DFT results

| compound | symmetry | system | theory | remark | result | expt. |
|---|---|---|---|---|---|---|
| HfTi₂CN₂ | Imm2 | neutral Hf vacancy (V_Hf), 30-atom cell, from the pure elements | DFT-PBE | doubtful: it includes the strain energy of another functional's geometry | energy of formation 4.47 eV | - |
| low quartz (silica) | - | (0001)-oriented surface, 5.5 Å film | HSE06+D3(BJ) | - | ionization potential (IP) 9.48 eV | SiO2 (amorphous): ionisation energy = 9.4 eV |
| chalcopyrite magnesium germanium phosphide | - | (110)-oriented surface, 8.2 Å film | DFT-PBEsol | - | electron affinity χ 4.41 eV | - |
| rorisite (CaFCl) | P4/nmm | - | PET-MAD-S 1.6 (machine-learned potential) | - | shear modulus (VRH average) 25.90 GPa; Young's modulus (Voigt–Reuss–Hill average) 66.43 GPa; elastic tensor component C11 103.0 GPa; elastic tensor component C12 33.97 GPa; elastic tensor component C13 42.55 GPa; elastic tensor component C33 47.93 GPa | - |
| BaPbHfZrO6 | Pmmm | - | SevenNet-l3i5+D3(BJ) (machine-learned potential) | - | volume 14.7 A^3/atom | - |
| Ga3AlP3Sb | Cm | - | DFT-PBEsol | - | unit cell dimension a 6.870 Å; length of lattice vector b 3.970 Å; unit-cell edge length c 13.20 Å; density ρ 4.225 g/cm3; average nearest-neighbor distance 2.387 Å; average bond length from Ga to its 4 closest atoms 2.448 Å | - |
| WSiC₂ | P6₃mc | - | DFT (r2SCAN) | - | formation energy 0.24 eV atom⁻¹ | - |
| TaTi₂Ge₃ | P2/c | - | DFT-PBEsol | - | DOS within ~0.4 eV of EF 0.596 states/eV per atom | - |
| HgCd₂S₂Se | P3m1 | (112̄0)-oriented surface, 8.6 Å film | DFT-PBE | - | γ_surf 0.23 J/m2 | - |
| Sb4S3Te2Se | Pm | - | MACE-MPA-0+D3(BJ) (machine-learned potential) | - | shear modulus (VRH average) 7.35 GPa; Young's modulus (Voigt–Reuss–Hill average) 20.14 GPa; maximum phonon frequency at Γ (simulation cell) 306.9 cm^-1; mixing energy relative to Sb₄S₃Se₃ and Sb₄S₃Te₃ in the P21/m structure 0.788 meV atom⁻¹; νH 0.369 | - |
| ordered In₀.₅Ga₀.₅Se | R3m | 2D form, 4 layers | r²SCAN+D3(BJ) | doubtful | ionization potential (IP) 5.01 eV | - |
| ordered Sn₀.₅Ge₀.₂₅Si₀.₂₅O₂ | Cmmm | neutral O vacancy (V_O) (next to 1 Ge and 2 Sn), 24-atom cell, from the pure elements | DFT-PBEsol | - | energy of formation 3.94 eV | - |
| CuAlTe2 | I-42d | Mg substituting for Al, 1 in 8 | AM05 | doubtful: it includes the strain energy of another functional's geometry | substitution energy -0.26 eV | - |
| ordered Ge₁.₅Si₁.₅N₄ | P6̄ | S atom occupying a N lattice site (S_N) (next to 3 Si), 1 in 16 | PBE+D3(BJ) | - | calculated width of the largest electronic gap close to EF 2.444 eV; calculated E_gap (HOMO-LUMO) 0.000 eV | - |
| VTiO₄ | Cmmm | Ga atom occupying a Ti lattice site (Ga_Ti), 1 in 4 | DFT-PBE | - | M_tot per cell 3 μ_B; largest single-site spin moment (m_max) 0.791 μ_B | - |
| NiPtK₄H₄ | P4/mmm | (110)-oriented surface, 11.4 Å film | DFT-PBEsol | - | ionization potential (IP) 2.36 eV | - |
| Sb2O3 | Pccn | (001) surface, 5.4 Å film | PBEsol+D3(BJ) | - | electron affinity χ 5.45 eV | - |
| half-Heusler lithium zinc nitride | - | (110)-oriented surface, 10.4 Å film | DFT-PBE | - | electron affinity χ 3.20 eV | - |
| Na2Te | Fm-3m | (110) surface, 7.8 Å film | PET-OMat-S (machine-learned potential) | - | γ_surf 0.26 J/m2 | - |
| Sc2Al | - | (11-20) film, about 7 Å thick, with Ca for the outermost Sc | DFT-PBE | - | average nearest-neighbor distance 2.902 Å; thickness d from the bottommost to the topmost atom 6.060 Å; distance from a substituted site to the nearest host atom in the film 3.029 Å | - |
| BiSb5Te6 | P3m1 | - | DFT (LDA) | - | calculated E_gap (HOMO-LUMO) 0.149 eV | - |
| α-tin monosulfide | Pnma | (010)-oriented surface, 8.1 Å film | HSE06@PBE | - | ionization potential (IP) 5.48 eV | SnS (Pnma): ionisation energy = 4.71 eV (single crystal, 300 K, XPS) |
| BiSbTe₃ | P2/m | - | PBE+D3(BJ) | - | volume 32.5 A^3/atom | - |
| NiMg | Pm-3m | - | RPBE | - | DOS within ~0.4 eV of EF 0.481 states/eV per atom | - |
| silicon carbide | P6₃/mmc | - | DFT-PBE | - | DOS within ~0.2 eV of EF 0.116 states/eV per atom | - |
| Hf₃Sc | P6₃/mmc | - | DFT-PBE | - | volume 22.7 A^3/atom | - |
| FeAl | Pm-3m | - | DFT-PBEsol | - | DOS within ~0.4 eV of EF 1.103 states/eV per atom; spin polarisation near the Fermi level -63.90 %; largest single-site spin moment (m_max) 0.737 μ_B | ordered moment = 0 μB (for Fe) |
| stannous sulfate | Pnma | 2D form, 2 layers | HSE06@PBE | - | electron affinity χ 3.81 eV | - |
| lithium thiophosphate | I4̄2m | - | DFT (LDA) | - | static k value 6.8 | - |
| cadmium antimonide | Pbca | (010)-oriented surface, 12.4 Å film | DFT (r2SCAN) | - | electron affinity χ 3.88 eV | - |
| ordered In₀.₇₅Ga₀.₂₅P₀.₂₅Sb₀.₇₅ | Pmm2 | - | PET-OMAD-S (machine-learned potential) | - | volume 30.6 A^3/atom | - |
| β-silicon nitride | P6₃/m | (0001)-oriented surface, 4.4 Å film | HSE06@PBE | - | calculated E_gap 2.61 eV | bulk Si3N4 (amorphous): band gap = 5.0 eV (stoichiometric) |